Relaxed structures from a DFT study of Mn on Ga's site in Ga2O3 (C2/m)

They can include metastable forms and reference structures, such as a clean host or a free molecule. Learned potentials proposed many of the starting structures, and made any amorphous part.

A periodic cell (Ga63MnO96, charge +1, atomic moments summing to 2.9 μB), relaxed in r2SCAN:
160
Lattice="0 -12.1589 0 10.8679 0 5.6456 -2.7772 -6.0795 11.2817" pbc="T T T"
O -0.289 -10.64 1.372
O -0.291 -7.598 1.373
O -0.291 -4.555 1.373
O -0.289 -1.513 1.372
Ga 0.692 -12.156 1.693
Ga 0.699 -9.116 1.666
Ga 0.702 -6.076 1.666
Ga 0.699 -3.036 1.667
O 3.606 -10.721 2.169
O 3.558 -7.609 2.211
O 3.558 -4.55 2.21
O 3.607 -1.438 2.17
O 1.195 -12.159 3.448
O 1.197 -9.127 3.433
O 1.184 -6.08 3.438
O 1.197 -3.032 3.434
Ga 4.044 -10.655 3.993
Ga 4.037 -7.601 3.987
Ga 4.037 -4.562 3.987
Ga 4.043 -1.506 3.993
O 5.029 -9.131 4.245
O 5.028 -3.031 4.244
O 5.047 -12.16 4.265
O 5.035 -6.081 4.266
Ga 0.814 -13.68 4.604
Ga 6.954 -12.16 4.606
Ga 0.814 -10.639 4.604
Ga 6.945 -9.121 4.598
Ga 0.823 -7.601 4.596
Ga 6.948 -6.08 4.597
Ga 0.822 -4.559 4.596
Ga 6.944 -3.039 4.598
O 2.707 -13.677 5.285
O 8.832 -12.16 5.294
O 2.708 -10.64 5.284
O 8.831 -9.123 5.292
O 2.707 -7.599 5.295
O 8.834 -6.08 5.292
O 2.707 -4.56 5.295
O 8.831 -3.037 5.291
O 0.648 -12.159 5.998
O 6.774 -10.639 5.994
O 0.652 -9.12 5.995
O 6.775 -7.602 5.993
O 0.651 -6.08 5.998
O 6.775 -4.557 5.993
O 0.652 -3.039 5.995
O 6.774 -1.521 5.994
Ga 2.533 -12.159 6.691
Ga 8.661 -10.638 6.694
Ga 2.537 -9.117 6.689
Ga 8.662 -7.599 6.693
Ga 2.535 -6.08 6.687
Ga 8.662 -4.559 6.693
Ga 2.537 -3.042 6.689
Ga 8.661 -1.521 6.695
O -1.682 -13.679 7.024
O 4.443 -12.156 7.015
O -1.682 -10.633 7.024
O 4.444 -9.115 7.017
O -1.68 -7.596 7.03
O 4.443 -6.077 7.026
O -1.68 -4.557 7.03
O 4.445 -3.038 7.017
Ga -0.68 -15.196 7.305
Ga 5.442 -13.675 7.308
Ga -0.688 -12.156 7.304
Ga 5.442 -10.636 7.308
Ga -0.68 -9.116 7.304
Ga 5.445 -7.596 7.306
Ga -0.681 -6.076 7.306
Ga 5.446 -4.557 7.306
O 2.175 -13.681 7.845
O 2.175 -10.638 7.846
O 8.305 -12.159 7.851
O 8.306 -9.12 7.851
O 2.169 -7.597 7.854
O 8.306 -6.08 7.852
O 2.169 -4.563 7.854
O 8.306 -3.039 7.851
O -0.192 -15.203 9.085
O 5.914 -13.681 9.083
O -0.204 -12.159 9.078
O 5.914 -10.639 9.083
O -0.192 -9.116 9.084
O 5.917 -7.602 9.083
O -0.221 -6.079 9.097
O 5.917 -4.558 9.083
Ga 2.654 -13.682 9.616
Ga 8.775 -12.163 9.627
Ga 2.655 -10.644 9.616
Ga 8.778 -9.123 9.626
Ga 2.673 -7.594 9.613
Ga 8.788 -6.084 9.625
Ga 2.671 -4.572 9.613
Ga 8.779 -3.044 9.626
O 3.641 -15.205 9.921
O 9.778 -13.681 9.911
O 3.647 -12.162 9.912
O 9.778 -10.643 9.911
O 3.641 -9.119 9.92
O 9.783 -7.606 9.913
O 3.66 -6.082 9.926
O 9.783 -4.56 9.913
Ga -0.584 -16.708 10.226
Ga 5.561 -15.199 10.242
Ga -0.568 -13.675 10.232
Ga 5.559 -12.161 10.241
Ga -0.567 -10.644 10.232
Ga 5.561 -9.122 10.242
Ga -0.581 -7.611 10.225
Ga 5.575 -6.08 10.237
O 7.444 -15.204 10.938
O 1.318 -13.687 10.93
O 7.443 -12.161 10.938
O 1.319 -10.631 10.931
O 7.444 -9.117 10.937
O 7.452 -6.081 10.937
O 1.327 -16.781 10.957
O 1.329 -7.538 10.957
O -0.723 -15.222 11.646
O 5.385 -13.683 11.642
O -0.735 -12.159 11.637
O 5.385 -10.638 11.641
O -0.722 -9.095 11.646
O 5.381 -7.593 11.643
O 5.38 -4.568 11.644
O -0.689 -6.079 11.689
Ga 1.151 -15.18 12.321
Ga 7.274 -13.681 12.337
Ga 1.143 -12.159 12.335
Ga 7.274 -10.639 12.337
Ga 1.153 -9.138 12.321
Ga 7.278 -7.601 12.336
Mn 1.153 -6.079 12.287
Ga 7.278 -4.561 12.336
O 3.004 -6.077 12.649
O 3.043 -15.199 12.66
O 3.048 -12.157 12.66
O 3.045 -9.114 12.656
Ga 4.051 -16.709 12.946
Ga 4.052 -13.674 12.947
Ga 4.052 -10.638 12.947
Ga 4.052 -7.603 12.945
O 6.914 -15.203 13.496
O 6.916 -12.16 13.497
O 6.914 -9.117 13.496
O 6.914 -6.081 13.493
O 4.519 -16.727 14.714
O 4.523 -13.683 14.72
O 4.523 -10.636 14.719
O 4.519 -7.593 14.713
Ga 7.388 -15.203 15.268
Ga 7.395 -12.164 15.269
Ga 7.389 -9.124 15.268
Ga 7.383 -6.085 15.264
O 8.389 -16.727 15.567
O 8.395 -13.687 15.558
O 8.396 -10.639 15.558
O 8.39 -7.599 15.566

A periodic cell (Ga31MnO48, charge +1, net moment 3 μB), relaxed in HSE06 with forces of up to 0.12 eV/Å left:
80
Lattice="7.5168 1.5199 -5.6385 -6.1282 7.5993 -0.0024 4.7396 7.5993 5.6432" pbc="T T T"
O 3.44 6.103 -5.286
Ga 5.311 3.036 -4.604
Ga 5.318 6.06 -4.618
O 7.224 3.035 -4.277
O 1.1 7.606 -4.276
Ga 8.207 4.558 -3.985
Ga 2.085 6.083 -3.989
Ga 2.079 9.121 -3.963
O 4.964 4.569 -3.451
O 5.012 7.687 -3.488
O 4.958 1.518 -3.442
O 2.559 3.041 -2.204
O 2.563 6.089 -2.217
O 8.66 7.603 -2.218
O 2.554 9.124 -2.2
O 2.549 12.155 -2.216
Ga 5.421 4.561 -1.674
Ga -0.683 6.085 -1.681
Ga 5.434 7.614 -1.662
Ga -0.689 9.111 -1.681
Ga 5.43 10.625 -1.659
O 0.289 4.562 -1.376
O 6.406 6.087 -1.412
O 0.297 7.6 -1.376
O 6.424 9.12 -1.378
O 0.274 10.637 -1.378
O 6.409 12.151 -1.406
Ga 2.183 1.533 -1.066
Ga 2.202 4.57 -1.058
Ga 8.322 6.079 -1.053
Ga 2.206 7.602 -1.048
Ga 8.331 9.116 -1.045
Ga 2.191 10.643 -1.047
O 4.086 4.553 -0.366
O 4.092 7.601 -0.373
O 10.213 9.12 -0.365
O 4.087 10.636 -0.374
O 4.084 13.68 -0.367
O -2.029 6.145 -0.343
O -2.031 9.054 -0.338
O 2.03 12.157 0.349
O 2.049 3.018 0.362
O 2.027 6.082 0.356
O -4.035 7.599 0.404
O 8.158 7.596 0.355
O 2.025 9.113 0.359
O 8.164 10.648 0.351
Ga 3.925 6.082 1.044
Mn -2.199 7.598 0.99
Ga 3.927 9.12 1.043
Ga -2.201 10.659 1.03
Ga 3.926 12.161 1.037
Ga 3.923 15.197 1.034
O -0.352 7.598 1.35
O -0.301 4.56 1.354
O 5.836 6.079 1.369
O 5.839 9.122 1.376
O -0.304 10.638 1.366
O 5.842 12.162 1.365
Ga 0.689 6.074 1.652
Ga 6.824 7.6 1.663
Ga 0.687 9.123 1.651
Ga 6.83 10.642 1.659
Ga 0.696 12.16 1.653
O 3.571 4.552 2.199
O 3.58 7.599 2.195
O -2.505 9.03 2.152
O 3.58 10.641 2.193
O 3.575 13.68 2.2
O 1.145 9.11 3.419
O 1.165 12.157 3.431
O 1.143 15.198 3.449
Ga 4.031 7.599 3.97
Ga 4.041 10.64 3.965
Ga -2.097 12.158 3.973
O 5.024 9.116 4.274
O -1.106 13.679 4.27
Ga 0.807 10.629 4.579
Ga 0.793 13.665 4.572
O 2.699 10.649 5.265

A periodic cell (Ga31MnO48, net moment 4 μB), relaxed in HSE06:
80
Lattice="7.5168 1.5199 -5.6385 -6.1282 7.5993 -0.0024 4.7396 7.5993 5.6432" pbc="T T T"
O 3.427 6.062 -5.286
Ga 5.326 3.027 -4.604
Ga 5.315 6.057 -4.597
O 7.245 3.028 -4.27
O 1.115 7.605 -4.27
Ga 8.225 4.553 -3.974
Ga 2.096 6.079 -3.979
Ga 2.106 9.116 -3.961
O 4.978 1.511 -3.45
O 4.973 4.535 -3.442
O 4.948 7.53 -3.417
O 2.545 3.056 -2.218
O 2.534 6.086 -2.199
O 8.656 7.602 -2.205
O 2.554 9.118 -2.188
O 2.549 12.16 -2.201
Ga 5.428 4.558 -1.667
Ga -0.695 6.072 -1.676
Ga 5.421 7.584 -1.656
Ga -0.696 9.128 -1.678
Ga 5.421 10.646 -1.663
O 0.295 4.556 -1.38
O 6.42 6.071 -1.358
O 0.276 7.601 -1.362
O 6.4 9.115 -1.377
O 0.298 10.643 -1.383
O 6.42 12.158 -1.368
Ga 2.221 1.542 -1.063
Ga 2.199 4.566 -1.047
Ga 8.329 6.079 -1.044
Ga 2.191 7.6 -1.036
Ga 8.316 9.115 -1.044
Ga 2.201 10.642 -1.04
O 4.087 4.582 -0.364
O -2.039 6.018 -0.393
O 10.222 9.112 -0.367
O -2.041 9.183 -0.399
O 4.088 10.636 -0.352
O 4.096 13.683 -0.369
O 4.084 7.6 -0.35
O 2.034 3.053 0.354
O 2.018 6.093 0.37
O -4.028 7.596 0.403
O 8.166 7.599 0.362
O 2.021 9.114 0.372
O 8.164 10.628 0.355
O 2.042 12.159 0.363
Ga 3.926 6.092 1.048
Mn -2.211 7.593 1.037
Ga -2.205 10.657 1.037
Ga 3.931 12.156 1.046
Ga 3.939 15.195 1.034
Ga 3.926 9.119 1.05
O -0.29 4.546 1.37
O 5.841 6.085 1.384
O -0.35 7.597 1.392
O 5.841 9.118 1.381
O -0.295 10.643 1.36
O 5.84 12.163 1.37
Ga 0.675 6.074 1.663
Ga 6.834 7.601 1.671
Ga 0.675 9.119 1.66
Ga 6.826 10.643 1.654
Ga 0.696 12.16 1.653
O 3.585 4.58 2.204
O 3.587 7.605 2.214
O -2.565 9.172 2.211
O 3.589 10.635 2.21
O 3.589 13.68 2.194
O 1.142 9.108 3.428
O 1.156 12.138 3.424
O 1.164 15.196 3.45
Ga 4.055 7.597 3.983
Ga 4.053 10.632 3.983
Ga -2.076 12.16 3.973
O 5.048 9.113 4.279
O -1.081 13.679 4.278
Ga 0.812 10.626 4.591
Ga 0.831 13.652 4.581
O 2.706 10.614 5.275

A periodic cell (Ga31MnO48, charge -1, net moment 5 μB), relaxed in HSE06:
80
Lattice="7.5168 1.5199 -5.6385 -6.1282 7.5993 -0.0024 4.7396 7.5993 5.6432" pbc="T T T"
O 3.411 6.05 -5.284
Ga 5.325 3.029 -4.6
Ga 5.319 6.07 -4.59
O 7.233 3.044 -4.257
O 1.1 7.59 -4.26
Ga 8.229 4.558 -3.969
Ga 2.095 6.076 -3.974
Ga 2.093 9.116 -3.996
O 4.982 1.511 -3.447
O 4.972 4.528 -3.438
O 4.878 7.449 -3.37
O 2.525 3.047 -2.218
O 2.515 6.075 -2.194
O 8.699 7.587 -2.178
O 2.541 9.113 -2.211
O 2.539 12.165 -2.192
Ga 5.439 4.558 -1.669
Ga -0.712 6.069 -1.663
Ga 5.425 7.574 -1.66
Ga -0.706 9.134 -1.667
Ga 5.427 10.655 -1.668
O 0.291 4.556 -1.383
O 0.268 7.601 -1.367
O 6.406 9.115 -1.391
O 0.308 10.642 -1.383
O 6.427 12.163 -1.351
O 6.433 6.068 -1.34
Ga 8.325 9.12 -1.051
Ga 2.211 10.637 -1.052
Ga 2.205 1.516 -1.047
Ga 2.198 4.553 -1.045
Ga 8.334 6.075 -1.031
Ga 2.188 7.598 -1.044
O 4.1 4.582 -0.372
O -2.057 5.953 -0.415
O 4.089 7.605 -0.352
O 10.23 9.111 -0.36
O -2.057 9.242 -0.422
O 4.098 10.641 -0.351
O 4.101 13.672 -0.363
O 2.019 3.064 0.348
O -4.194 7.596 0.272
O 2.05 6.076 0.353
O 8.171 7.601 0.363
O 2.053 9.133 0.351
O 8.162 10.623 0.362
O 2.043 12.158 0.369
Ga 3.935 6.09 1.034
Ga 3.933 9.121 1.042
Ga -2.202 10.644 1.034
Ga 3.93 12.156 1.047
Ga 3.939 15.193 1.041
Mn -2.2 7.596 1.087
O -0.276 4.561 1.391
O 5.845 6.085 1.373
O -0.178 7.599 1.421
O 5.842 9.116 1.365
O -0.28 10.632 1.37
O 5.836 12.158 1.374
Ga 0.737 6.071 1.678
Ga 6.836 7.601 1.663
Ga 0.736 9.126 1.675
Ga 6.823 10.64 1.657
Ga 0.692 12.157 1.658
O 3.588 4.586 2.19
O 3.583 7.606 2.204
O 3.582 10.639 2.206
O 3.587 13.676 2.196
O -2.641 9.265 2.261
O 1.14 12.147 3.427
O 1.182 15.197 3.422
O 1.179 9.131 3.457
Ga 4.054 7.595 3.979
Ga 4.038 10.641 3.983
Ga -2.085 12.149 3.96
O 5.027 9.125 4.243
O -1.101 13.667 4.244
Ga 0.815 10.644 4.605
Ga 0.817 13.677 4.597
O 2.708 10.614 5.287

A periodic cell (Ga31MnO48, charge +4), relaxed in HSE06 with forces of up to 0.18 eV/Å left:
80
Lattice="7.5168 1.5199 -5.6385 -6.1282 7.5993 -0.0024 4.7396 7.5993 5.6432" pbc="T T T"
O 3.452 6.113 -5.277
Ga 5.323 6.032 -4.666
Ga 5.305 3.031 -4.609
O 7.227 3.034 -4.301
O 1.102 7.614 -4.295
Ga 8.205 4.563 -3.986
Ga 2.087 6.083 -3.998
Ga 2.089 9.126 -3.96
O 4.965 4.571 -3.453
O 5.034 7.766 -3.465
O 4.962 1.515 -3.427
O 2.569 3.041 -2.208
O 2.574 6.099 -2.226
O 8.648 7.609 -2.231
O 2.568 9.131 -2.201
O 2.553 12.153 -2.216
Ga 5.419 4.556 -1.671
Ga -0.681 6.085 -1.647
Ga 5.439 7.612 -1.59
Ga -0.694 9.105 -1.65
Ga 5.435 10.617 -1.588
O 0.301 4.561 -1.359
O 6.408 6.084 -1.41
O 6.442 9.115 -1.368
O 0.271 10.636 -1.365
O 6.414 12.144 -1.391
O 0.302 7.599 -1.349
Ga 2.208 4.582 -1.067
Ga 2.216 1.536 -1.047
Ga 8.322 6.074 -1.042
Ga 2.206 7.609 -1.049
Ga 8.347 9.108 -1.028
Ga 2.181 10.644 -1.035
O 4.077 4.561 -0.371
O 10.215 9.116 -0.355
O 4.078 13.679 -0.358
O -2.023 6.143 -0.305
O 4.077 7.603 -0.349
O -2.025 9.046 -0.297
O 4.073 10.633 -0.35
O 8.168 10.647 0.346
O 2.06 3.001 0.379
O 2.03 6.09 0.357
O -3.973 7.594 0.437
O 8.158 7.593 0.357
O 2.021 9.107 0.363
O 2.023 12.154 0.356
Ga -2.202 10.684 0.99
Ga 3.909 12.162 1.043
Ga 3.915 15.196 1.032
Ga 3.915 6.082 1.052
Mn -2.187 7.595 1.085
Ga 3.911 9.119 1.058
O -0.41 7.593 1.287
O -0.32 4.561 1.358
O 5.823 6.085 1.366
O 5.832 9.124 1.365
O -0.333 10.635 1.381
O 5.834 12.164 1.351
Ga 0.698 6.051 1.634
Ga 0.683 9.14 1.63
Ga 0.679 12.16 1.647
Ga 6.822 7.601 1.666
Ga 6.832 10.643 1.653
O 3.567 4.546 2.213
O 3.579 7.597 2.225
O -2.486 8.946 2.178
O 3.58 10.64 2.213
O 3.581 13.683 2.219
O 1.133 9.085 3.4
O 1.167 12.147 3.427
O 1.148 15.195 3.456
Ga 4.049 7.592 4.001
Ga 4.066 10.634 3.984
Ga -2.096 12.153 3.989
O 5.05 9.107 4.306
O -1.088 13.669 4.31
Ga 0.818 10.613 4.571
Ga 0.825 13.654 4.585
O 2.698 10.635 5.252

A periodic cell (Ga31MnO48, charge +4, net moment 2 μB), relaxed in HSE06:
80
Lattice="7.5168 1.5199 -5.6385 -6.1282 7.5993 -0.0024 4.7396 7.5993 5.6432" pbc="T T T"
O 3.466 6.1 -5.279
Ga 5.229 3.04 -4.611
Ga 5.335 6.046 -4.594
O 7.294 3.036 -4.525
O 1.163 7.601 -4.546
Ga 2.111 6.038 -4.02
Ga 2.136 9.108 -3.997
O 5.063 7.692 -3.499
O 5.131 1.495 -3.422
O 5.006 4.541 -3.438
O 2.519 3.025 -2.21
O 2.456 6.127 -2.229
O 8.653 7.611 -2.211
O 2.421 9.09 -2.225
O 2.538 12.132 -2.233
Ga 5.436 4.564 -1.652
Ga 5.451 7.61 -1.666
Ga 5.427 10.62 -1.661
Ga -0.668 6.056 -1.638
Ga -0.669 9.15 -1.634
Ga 5.359 13.625 -1.639
O 6.41 6.086 -1.391
O 6.428 9.121 -1.411
O 0.308 10.652 -1.381
O 6.4 12.149 -1.399
O 0.298 4.547 -1.338
Ga 2.218 4.563 -1.063
Ga 8.299 6.068 -1.053
O 0.262 7.6 -1.084
Ga 2.244 1.548 -1.045
Ga 2.275 7.599 -0.995
Ga 8.288 9.115 -1.038
Ga 2.207 10.652 -1.03
O 4.085 4.549 -0.372
O -2.029 6.148 -0.352
O 4.115 7.601 -0.369
O -2.028 9.04 -0.355
O 4.08 10.627 -0.384
O 4.038 13.681 -0.352
O 10.15 9.123 -0.338
O 2.089 3.012 0.365
O 2.074 6.08 0.364
O -3.993 7.596 0.42
O 8.123 7.601 0.383
O 2.068 9.113 0.366
O 8.135 10.641 0.365
O 2.043 12.16 0.371
Ga 3.944 6.071 1.048
Mn -2.201 7.595 0.966
Ga 3.941 9.131 1.044
Ga 3.841 15.193 1.007
O -0.271 7.597 1.148
Ga -2.181 10.668 1.052
Ga 3.918 12.164 1.054
O -0.282 4.561 1.349
O -0.292 10.633 1.349
O 5.823 12.165 1.348
O 5.814 6.064 1.416
O 5.813 9.122 1.403
Ga 0.744 3.074 1.638
Ga 0.691 12.159 1.65
Ga 0.761 6.031 1.66
Ga 6.777 7.595 1.668
Ga 0.755 9.173 1.658
Ga 6.788 10.641 1.653
O -2.46 9.012 2.139
O 3.577 4.562 2.228
O 3.63 7.599 2.236
O 3.597 10.636 2.224
O 3.673 13.731 2.237
O 1.141 9.1 3.423
O 1.133 12.168 3.437
O 1.01 15.2 3.481
Ga 3.931 7.595 4.007
Ga 3.993 10.678 3.994
O 4.959 9.11 4.53
O -1.176 13.674 4.518
Ga 0.789 10.629 4.577
Ga 0.855 13.647 4.591
O 2.668 10.645 5.279

A periodic cell (Ga31MnO48, charge +2), relaxed in HSE06 with forces of up to 0.14 eV/Å left:
80
Lattice="7.5168 1.5199 -5.6385 -6.1282 7.5993 -0.0024 4.7396 7.5993 5.6432" pbc="T T T"
O 3.448 6.114 -5.284
Ga 5.32 6.021 -4.681
Ga 5.307 3.022 -4.605
O 7.226 3.03 -4.289
O 1.105 7.61 -4.286
Ga 8.198 4.553 -3.988
Ga 2.08 6.083 -4
Ga 2.076 9.121 -3.963
O 4.968 4.572 -3.469
O 5.027 7.77 -3.47
O 4.959 1.514 -3.435
O 2.564 3.045 -2.209
O 2.566 6.103 -2.228
O 8.633 7.611 -2.239
O 2.559 9.133 -2.205
O 2.543 12.157 -2.222
Ga 5.414 4.56 -1.692
Ga -0.687 6.09 -1.666
Ga -0.702 9.109 -1.668
Ga 5.441 7.617 -1.592
Ga 5.434 10.621 -1.591
O 0.293 4.566 -1.366
O 6.401 6.087 -1.427
O 0.296 7.604 -1.353
O 6.435 9.12 -1.387
O 0.265 10.639 -1.375
O 6.405 12.148 -1.419
Ga 2.203 1.538 -1.07
Ga 2.206 4.583 -1.085
Ga 8.324 6.078 -1.055
Ga 2.207 7.61 -1.06
Ga 8.347 9.109 -1.042
Ga 2.182 10.652 -1.049
O 4.077 4.569 -0.381
O 4.077 7.606 -0.358
O 10.213 9.118 -0.368
O 4.071 10.633 -0.359
O 4.078 13.682 -0.369
O -2.022 6.139 -0.309
O -2.026 9.059 -0.301
O 2.024 6.092 0.35
O 8.158 7.594 0.347
O 8.165 10.649 0.336
O 2.022 12.155 0.348
O 2.054 3.006 0.373
O -3.974 7.597 0.435
O 2.016 9.107 0.355
Ga -2.203 10.694 0.98
Ga 3.921 15.196 1.037
Ga 3.922 6.091 1.06
Mn -2.189 7.595 1.082
Ga 3.922 9.122 1.067
Ga 3.917 12.166 1.051
O -0.421 7.594 1.283
O -0.321 4.559 1.356
O 5.833 6.087 1.362
O 5.843 9.122 1.366
O -0.328 10.638 1.372
O 5.841 12.161 1.354
Ga 0.704 6.045 1.633
Ga 0.693 9.148 1.63
Ga 0.685 12.166 1.648
Ga 6.83 7.603 1.67
Ga 6.833 10.642 1.653
O 3.57 4.548 2.195
O 3.582 7.6 2.21
O -2.489 8.95 2.17
O 3.581 10.641 2.2
O 3.582 13.685 2.21
O 1.117 9.087 3.393
O 1.158 12.147 3.424
O 1.146 15.196 3.458
Ga 4.047 7.599 3.981
Ga 4.061 10.635 3.963
Ga -2.1 12.163 3.972
O 5.045 9.114 4.282
O -1.093 13.675 4.274
Ga 0.809 10.613 4.556
Ga 0.809 13.654 4.564
O 2.697 10.632 5.24

A periodic cell (Ga31MnO48, charge +2, net moment 2 μB), relaxed in HSE06 with forces of up to 0.11 eV/Å left:
80
Lattice="7.5168 1.5199 -5.6385 -6.1282 7.5993 -0.0024 4.7396 7.5993 5.6432" pbc="T T T"
O 3.429 6.107 -5.286
Ga 5.307 3.038 -4.6
Ga 5.308 6.051 -4.617
O 7.215 3.038 -4.276
O 1.077 7.604 -4.227
Ga 8.202 4.556 -3.989
Ga 2.078 6.085 -3.993
Ga 2.053 9.122 -3.953
O 5.03 7.694 -3.497
O 4.973 1.506 -3.421
O 4.958 4.569 -3.442
O 2.555 3.047 -2.214
O 2.511 6.108 -2.206
O 8.659 7.613 -2.23
O 2.5 9.106 -2.185
O 2.549 12.152 -2.221
Ga 5.427 4.568 -1.669
Ga -0.732 6.044 -1.664
Ga 5.462 7.615 -1.674
Ga -0.738 9.156 -1.662
Ga 5.435 10.626 -1.667
O 0.282 4.561 -1.361
O 6.42 6.086 -1.413
O 6.454 9.126 -1.443
O 0.273 10.638 -1.363
O 6.412 12.15 -1.411
O 0.236 7.601 -1.158
Ga 2.159 1.546 -1.084
Ga 2.206 4.567 -1.063
Ga 8.328 6.075 -1.055
Ga 2.286 7.602 -1.012
Ga 8.343 9.117 -1.039
Ga 2.201 10.65 -1.044
O 4.086 4.55 -0.369
O 4.132 7.602 -0.376
O 10.213 9.121 -0.357
O 4.094 10.63 -0.385
O 4.08 13.679 -0.359
O -2.067 6.146 -0.348
O -2.07 9.05 -0.345
O 8.173 10.646 0.347
O 2.043 3.021 0.358
O 2.061 6.088 0.354
O -4.052 7.598 0.424
O 8.163 7.596 0.352
O 2.058 9.109 0.359
O 2.039 12.153 0.352
Mn -2.251 7.598 0.955
Ga 3.955 9.128 1.049
Ga -2.211 10.667 1.033
Ga 3.93 12.161 1.037
Ga 3.917 15.197 1.026
Ga 3.951 6.077 1.057
O -0.291 7.596 1.149
O -0.302 4.564 1.35
O 5.859 9.125 1.348
O 5.847 6.074 1.37
O -0.305 10.631 1.358
O 5.84 12.165 1.362
Ga 0.739 6.036 1.642
Ga 0.736 9.158 1.642
Ga 6.832 10.65 1.647
Ga 0.698 12.154 1.648
Ga 6.829 7.599 1.662
O -2.491 9.02 2.141
O 3.571 4.552 2.204
O 3.598 7.601 2.191
O 3.589 10.644 2.192
O 3.589 13.695 2.219
O 1.148 9.1 3.407
O 1.164 12.151 3.427
O 1.119 15.197 3.455
Ga 4.024 7.597 3.97
Ga 4.033 10.637 3.967
Ga -2.102 12.151 3.979
O 5.013 9.116 4.276
O -1.123 13.676 4.293
Ga 0.805 10.626 4.576
Ga 0.768 13.65 4.555
O 2.691 10.656 5.265

A periodic cell (Ga31MnO48, charge -2), relaxed in HSE06 with forces of up to 0.21 eV/Å left:
80
Lattice="7.5168 1.5199 -5.6385 -6.1282 7.5993 -0.0024 4.7396 7.5993 5.6432" pbc="T T T"
O 3.414 6.059 -5.276
Ga 5.334 3.039 -4.578
Ga 5.315 6.094 -4.575
O 1.112 7.605 -4.255
O 7.248 3.031 -4.244
Ga 8.226 4.561 -3.958
Ga 2.096 6.083 -3.96
Ga 2.138 9.115 -3.967
O 4.971 1.523 -3.422
O 4.973 4.554 -3.423
O 4.94 7.589 -3.432
O 2.546 3.045 -2.192
O 2.553 6.077 -2.185
O 8.682 7.603 -2.188
O 2.556 9.121 -2.18
O 2.558 12.161 -2.184
Ga 5.419 7.604 -1.68
Ga 5.424 10.634 -1.682
Ga 5.429 4.564 -1.647
Ga -0.714 6.084 -1.637
Ga -0.704 9.125 -1.64
O 0.29 4.564 -1.369
O 6.422 6.086 -1.361
O 0.294 7.601 -1.386
O 6.42 9.117 -1.362
O 0.301 10.646 -1.365
O 6.422 12.153 -1.362
Ga 2.223 1.515 -1.026
Ga 2.2 4.561 -1.027
Ga 8.334 6.085 -1.032
Ga 2.201 7.599 -1.028
Ga 8.331 9.121 -1.032
Ga 2.208 10.64 -1.029
O -2.042 6.018 -0.352
O -2.039 9.181 -0.359
O 4.093 4.574 -0.344
O 4.098 7.603 -0.347
O 10.23 9.117 -0.34
O 4.104 10.638 -0.347
O 4.103 13.68 -0.342
O -4.095 7.598 0.327
O 2.023 3.056 0.362
O 2.031 6.086 0.373
O 8.173 7.6 0.373
O 2.038 9.122 0.373
O 8.172 10.633 0.374
O 2.043 12.163 0.371
Mn -2.215 7.596 0.995
Ga 3.928 6.081 1.055
Ga 3.931 9.121 1.053
Ga -2.202 10.623 1.059
Ga 3.935 12.159 1.058
Ga 3.94 15.202 1.068
O -0.292 7.607 1.337
O -0.284 4.559 1.4
O 5.842 6.081 1.388
O 5.841 9.121 1.389
O -0.284 10.644 1.391
O 5.84 12.16 1.395
Ga 0.681 6.097 1.675
Ga 6.835 7.601 1.675
Ga 0.687 9.111 1.677
Ga 6.835 10.641 1.676
Ga 0.707 12.159 1.678
O 3.579 4.565 2.213
O 3.59 7.603 2.215
O -2.575 9.128 2.204
O 3.59 10.639 2.217
O 3.587 13.678 2.219
O 1.17 12.156 3.449
O 1.185 15.201 3.439
O 1.17 9.12 3.453
Ga 4.049 7.598 3.992
Ga 4.045 10.637 3.996
Ga -2.081 12.155 3.984
O 5.044 9.118 4.273
O -1.088 13.676 4.264
Ga 0.817 10.639 4.611
Ga 0.828 13.681 4.615
O 2.714 10.624 5.3

A periodic cell (Ga31MnO48, charge +4, net moment 2 μB), relaxed in HSE06:
80
Lattice="7.5168 1.5199 -5.6385 -6.1282 7.5993 -0.0024 4.7396 7.5993 5.6432" pbc="T T T"
O 3.431 6.106 -5.278
Ga 5.237 3.039 -4.618
Ga 5.29 6.054 -4.606
O 7.276 3.036 -4.509
O 1.093 7.608 -4.255
Ga 2.079 6.082 -3.988
Ga 2.103 9.088 -3.971
O 5.059 7.683 -3.474
O 5.029 1.528 -3.421
O 5.014 4.561 -3.419
O 2.504 3.026 -2.198
O 2.498 6.106 -2.197
O 8.604 7.592 -2.22
O 2.479 9.122 -2.203
O 2.495 12.154 -2.223
Ga -0.733 6.041 -1.658
Ga -0.711 9.156 -1.654
Ga 5.441 10.623 -1.655
Ga 5.403 4.536 -1.636
Ga 5.429 7.64 -1.65
O 6.438 9.118 -1.389
O 0.297 10.642 -1.382
O 6.421 12.143 -1.408
O 0.265 4.553 -1.317
O 6.369 6.083 -1.154
O 0.241 7.595 -1.15
Ga 2.189 4.564 -1.06
Ga 2.223 1.544 -1.04
Ga 8.394 6.075 -1.027
Ga 2.27 7.609 -1.018
Ga 8.324 9.112 -1.038
Ga 2.215 10.644 -1.027
O 4.065 4.547 -0.363
O 4.1 7.592 -0.366
O 10.19 9.116 -0.356
O 4.097 10.627 -0.377
O 4.105 13.68 -0.357
O -2.066 6.152 -0.344
O -2.046 9.041 -0.344
O 2.072 3.023 0.377
O 2.031 6.082 0.368
O -4.018 7.602 0.426
O 8.191 7.595 0.366
O 2.06 9.105 0.366
O 8.147 10.642 0.36
O 2.078 12.149 0.355
Ga 3.872 6.072 1.033
Mn -2.221 7.597 0.965
Ga 3.946 9.128 1.044
Ga 3.937 15.199 1.038
O -0.292 7.597 1.123
Ga -2.189 10.668 1.057
Ga 3.951 12.156 1.054
O 5.901 6.073 1.158
O -0.285 10.631 1.337
O -0.33 4.556 1.396
O 5.84 9.121 1.379
O 5.836 12.17 1.373
Ga 0.722 3.076 1.639
Ga 0.698 6.043 1.644
Ga 0.73 9.14 1.645
Ga 0.754 12.11 1.639
Ga 6.873 7.646 1.654
Ga 6.805 10.651 1.654
O -2.457 9.017 2.146
O 3.624 4.571 2.209
O 3.671 7.592 2.208
O 3.615 10.623 2.225
O 3.598 13.699 2.226
O 1.143 9.088 3.409
O 1.157 12.168 3.414
O 1.057 15.207 3.453
Ga 3.992 7.554 3.997
Ga 3.99 10.661 3.999
Ga -2.073 12.146 3.991
O -1.097 13.676 4.267
O 4.963 9.109 4.535
Ga 0.789 10.622 4.572
Ga 0.783 13.649 4.575
O 2.656 10.651 5.281
